When Na4Si5N8 (C2) is calculated with a learned potential, on a structure that the potential relaxed and DFT didn't, the volume by a learned potential, on a structure that it relaxed and DFT didn't is 10.83 Å³ per atom, the formation energy by a learned potential, on a structure that it relaxed and DFT didn't is -1.006 eV per atom and the energy above rivals by a learned potential, on a structure that it relaxed and DFT didn't is 39 meV per atom.
We ran a learned potential, on a structure that the potential relaxed and DFT didn't on Li4GeO5 (P21) and found that its volume by a learned potential, on a structure that it relaxed and DFT didn't is 10.10 Å³ per atom, its formation energy by a learned potential, on a structure that it relaxed and DFT didn't is -1.960 eV per atom and its energy above rivals by a learned potential, on a structure that it relaxed and DFT didn't is 100 meV per atom.
We ran a learned potential, on a structure that the potential relaxed and DFT didn't on NbMgNa3O5 (P-1) and found that its volume by a learned potential, on a structure that it relaxed and DFT didn't is 11.28 Å³ per atom, its formation energy by a learned potential, on a structure that it relaxed and DFT didn't is -2.547 eV per atom and its energy above rivals by a learned potential, on a structure that it relaxed and DFT didn't is 40 meV per atom.
We ran a learned potential, on a structure that the potential relaxed and DFT didn't on BiNiLi (P63/mmc) and found that its volume by a learned potential, on a structure that it relaxed and DFT didn't is 16.90 Å³ per atom, its formation energy by a learned potential, on a structure that it relaxed and DFT didn't is -0.220 eV per atom and its energy above rivals by a learned potential, on a structure that it relaxed and DFT didn't is 77 meV per atom.
When VCuO3 (Im-3) is calculated with a learned potential, on a structure that the potential relaxed and DFT didn't, the volume by a learned potential, on a structure that it relaxed and DFT didn't is 9.34 Å³ per atom, the formation energy by a learned potential, on a structure that it relaxed and DFT didn't is -1.776 eV per atom and the energy above rivals by a learned potential, on a structure that it relaxed and DFT didn't is 39 meV per atom.
When NbLi3O4 (C2/m) is measured, the volume is 9.48 Å³/atom (300 K, diffraction). We ran a learned potential, on a structure that the potential relaxed and DFT didn't on NbLi3O4 (Fmm2) and found that its volume by a learned potential, on a structure that it relaxed and DFT didn't is 8.86 Å³ per atom, its formation energy by a learned potential, on a structure that it relaxed and DFT didn't is -2.605 eV per atom and its energy above rivals by a learned potential, on a structure that it relaxed and DFT didn't is 65 meV per atom.
When BePdNi2Ca2 (C2/m) is calculated with a learned potential, on a structure that the potential relaxed and DFT didn't, the volume by a learned potential, on a structure that it relaxed and DFT didn't is 15.97 Å³ per atom, the formation energy by a learned potential, on a structure that it relaxed and DFT didn't is -0.258 eV per atom and the energy above rivals by a learned potential, on a structure that it relaxed and DFT didn't is 180 meV per atom.
We ran a learned potential, on a structure that the potential relaxed and DFT didn't on RbLi3O2 (C2/m) and found that its volume by a learned potential, on a structure that it relaxed and DFT didn't is 11.72 Å³ per atom, its formation energy by a learned potential, on a structure that it relaxed and DFT didn't is -1.795 eV per atom and its energy above rivals by a learned potential, on a structure that it relaxed and DFT didn't is 52 meV per atom.
We ran a learned potential, on a structure that the potential relaxed and DFT didn't on NdO4H5 (P212121) and found that its volume by a learned potential, on a structure that it relaxed and DFT didn't is 8.57 Å³ per atom, its formation energy by a learned potential, on a structure that it relaxed and DFT didn't is -1.812 eV per atom and its energy above rivals by a learned potential, on a structure that it relaxed and DFT didn't is 15 meV per atom.
When Na4GeO4 (I-4) is calculated with a learned potential, on a structure that the potential relaxed and DFT didn't, the volume by a learned potential, on a structure that it relaxed and DFT didn't is 17.43 Å³ per atom, the formation energy by a learned potential, on a structure that it relaxed and DFT didn't is -1.854 eV per atom and the energy above rivals by a learned potential, on a structure that it relaxed and DFT didn't is 125 meV per atom.
We ran a learned potential, on a structure that the potential relaxed and DFT didn't on LiPtF4 (P-1) and found that its volume by a learned potential, on a structure that it relaxed and DFT didn't is 11.45 Å³ per atom, its formation energy by a learned potential, on a structure that it relaxed and DFT didn't is -1.861 eV per atom and its energy above rivals by a learned potential, on a structure that it relaxed and DFT didn't is 118 meV per atom.
When LiC2N3 (P63cm) is calculated with a learned potential, on a structure that the potential relaxed and DFT didn't, the volume by a learned potential, on a structure that it relaxed and DFT didn't is 10.44 Å³ per atom, the formation energy by a learned potential, on a structure that it relaxed and DFT didn't is -0.153 eV per atom and the energy above rivals by a learned potential, on a structure that it relaxed and DFT didn't is 159 meV per atom.
As measured, Na3BO3 (P21/c) has a volume of 12.18 Å³/atom (diffraction). We ran a learned potential, on a structure that the potential relaxed and DFT didn't on Na3BO3 (P21/m) and found that its volume by a learned potential, on a structure that it relaxed and DFT didn't is 11.95 Å³ per atom, its formation energy by a learned potential, on a structure that it relaxed and DFT didn't is -2.188 eV per atom and its energy above rivals by a learned potential, on a structure that it relaxed and DFT didn't is 42 meV per atom.
We ran a learned potential, on a structure that the potential relaxed and DFT didn't on PbSc2 (P63/mmc) and found that its volume by a learned potential, on a structure that it relaxed and DFT didn't is 22.90 Å³ per atom, its formation energy by a learned potential, on a structure that it relaxed and DFT didn't is -0.425 eV per atom and its energy above rivals by a learned potential, on a structure that it relaxed and DFT didn't is 95 meV per atom.
We ran a learned potential, on a structure that the potential relaxed and DFT didn't on Ca3Fe3O8 (Cm) and found that its volume by a learned potential, on a structure that it relaxed and DFT didn't is 11.53 Å³ per atom, its formation energy by a learned potential, on a structure that it relaxed and DFT didn't is -2.368 eV per atom and its energy above rivals by a learned potential, on a structure that it relaxed and DFT didn't is 30 meV per atom.
We ran a learned potential, on a structure that the potential relaxed and DFT didn't on Sc2P3 (P21/c) and found that its volume by a learned potential, on a structure that it relaxed and DFT didn't is 17.84 Å³ per atom, its formation energy by a learned potential, on a structure that it relaxed and DFT didn't is -1.072 eV per atom and its energy above rivals by a learned potential, on a structure that it relaxed and DFT didn't is 236 meV per atom.
When V4KO9 (P-4) is calculated with a learned potential, on a structure that the potential relaxed and DFT didn't, the volume by a learned potential, on a structure that it relaxed and DFT didn't is 16.65 Å³ per atom, the formation energy by a learned potential, on a structure that it relaxed and DFT didn't is -2.415 eV per atom and the energy above rivals by a learned potential, on a structure that it relaxed and DFT didn't is 75 meV per atom.
When NaLi2BiF6 (Pmn21) is calculated with a learned potential, on a structure that the potential relaxed and DFT didn't, the volume by a learned potential, on a structure that it relaxed and DFT didn't is 11.01 Å³ per atom, the formation energy by a learned potential, on a structure that it relaxed and DFT didn't is -2.796 eV per atom and the energy above rivals by a learned potential, on a structure that it relaxed and DFT didn't is 51 meV per atom.
When Rh3Ru3NaGe4 (P-6m2) is calculated with a learned potential, on a structure that the potential relaxed and DFT didn't, the volume by a learned potential, on a structure that it relaxed and DFT didn't is 15.12 Å³ per atom, the formation energy by a learned potential, on a structure that it relaxed and DFT didn't is -0.293 eV per atom and the energy above rivals by a learned potential, on a structure that it relaxed and DFT didn't is 108 meV per atom.
In the lab, NbIr3 (Pm-3m) shows a volume of 14.75 Å³/atom (diffraction). We ran a learned potential, on a structure that the potential relaxed and DFT didn't on NbIr3 (I4/mmm) and found that its volume by a learned potential, on a structure that it relaxed and DFT didn't is 14.70 Å³ per atom, its formation energy by a learned potential, on a structure that it relaxed and DFT didn't is -0.507 eV per atom and its energy above rivals by a learned potential, on a structure that it relaxed and DFT didn't is 144 meV per atom.
When MgBiO2Cl (I4mm) is calculated with a learned potential, on a structure that the potential relaxed and DFT didn't, the volume by a learned potential, on a structure that it relaxed and DFT didn't is 16.66 Å³ per atom, the formation energy by a learned potential, on a structure that it relaxed and DFT didn't is -1.884 eV per atom and the energy above rivals by a learned potential, on a structure that it relaxed and DFT didn't is 146 meV per atom.
When Bi11In2Mg12Pm (P-1) is calculated with a learned potential, on a structure that the potential relaxed and DFT didn't, the volume by a learned potential, on a structure that it relaxed and DFT didn't is 31.70 Å³ per atom, the formation energy by a learned potential, on a structure that it relaxed and DFT didn't is -0.237 eV per atom and the energy above rivals by a learned potential, on a structure that it relaxed and DFT didn't is 91 meV per atom.
When Os6Fe17Zr6 (Fm-3m) is calculated with a learned potential, on a structure that the potential relaxed and DFT didn't, the volume by a learned potential, on a structure that it relaxed and DFT didn't is 14.31 Å³ per atom, the formation energy by a learned potential, on a structure that it relaxed and DFT didn't is -0.101 eV per atom and the energy above rivals by a learned potential, on a structure that it relaxed and DFT didn't is 144 meV per atom.
Measurements on MnCaO3 (Pnma) find a formation enthalpy of -1238 kJ/mol, or -2.566 eV/atom (powder). When MnCaO3 (Fddd) is calculated with a learned potential, on a structure that the potential relaxed and DFT didn't, the volume by a learned potential, on a structure that it relaxed and DFT didn't is 11.85 Å³ per atom, the formation energy by a learned potential, on a structure that it relaxed and DFT didn't is -2.363 eV per atom and the energy above rivals by a learned potential, on a structure that it relaxed and DFT didn't is 189 meV per atom.